Calculated properties

According to r²SCAN, Pb2ScNbO6 (R-3) has a ΔH_f of -2.52 eV per atom. At the r2SCAN+D3(BJ) level, AuAlS2 (R-3m) shows a V/N of 19.0 Å³ per atom. At the LDA level, YCoSi (P4/nmm) shows a density of states within about 0.2 eV of the Fermi energy of 0.991 states/eV per atom and a largest atomic spin magnetic moment of 0.000 μ_B. According to GGA-PBEsol, Mn3Pb (P63/mmc) has a ΔH_f of 0.42 eV per atom. According to SevenNet-0 (machine-learned potential), MgHgS2 (R-3m) has a ΔH_f of -0.73 eV per atom. At the HSE06 level, Sr2AuAl (R3m) shows a density of states within about 0.2 eV of the Fermi energy of 0.662 states/eV per atom and a mean Fermi speed of 4.522 10⁵ m/s. At the r²SCAN level, LaAlGa2 (P-3m1) shows a ΔH_f of -0.56 eV per atom. According to B3LYP, CaFeS2O8 (C2/m) has a Θ_D (elastic) of 458.0 K. According to r²SCAN, L12 TiAl3 (applied [110]–[001] shear of +1.5%) has a density of states within about 0.2 eV of the Fermi energy of 0.552 states/eV per atom, a mean Fermi speed of 5.397 10⁵ m/s, a ΔE vs. the undeformed cell of 0.970 meV/atom and a τ of 1.334 GPa. At the Stillinger-Weber (force field) level, zinc-blende ZnS (F-43m) (+1% uniaxial strain along [110]) shows a ΔE vs. the undeformed cell of 0.361 meV/atom and a tension-positive uniaxial stress of 0.585 GPa. At the r2SCAN+rVV10 level, 4H-SnS2 shows a V/N of 23.0 Å³ per atom. At the GFN1-xTB (tight binding) level, Si7C (Pmm2) shows a V/N of 18.8 Å³ per atom. At the EV93 level, Sc2AlF9 (P-3m1) (remark: doubtful) shows an electron effective mass of 3.80 m_0. Measurements on Mn3Pt (Pm-3m) find an ordered moment of 3 μB (for Mn, give or take 0.3, at 77 K, by neutron diffraction, on a powder). According to MGGAC, Mn3Pt (Pm-3m) has a density of states within about 0.4 eV of the Fermi energy of 1.024 states/eV per atom, a spin polarization around the Fermi energy of 13.49 % and a largest atomic spin magnetic moment of 3.329 μ_B. At the r²SCAN level, In4AlSb3P2 (Cm) ((001) plane strained biaxially by +0.5%) shows a ΔE vs. the undeformed cell of 0.393 meV/atom and a mean in-plane normal stress in the tension-positive convention of 0.417 GPa. At the SevenNet-l3i5 (machine-learned potential) level, La6Zn4AlSi (I4/mmm) (remark: without LO-TO splitting) shows a highest optical phonon frequency at Γ of 209 cm^-1.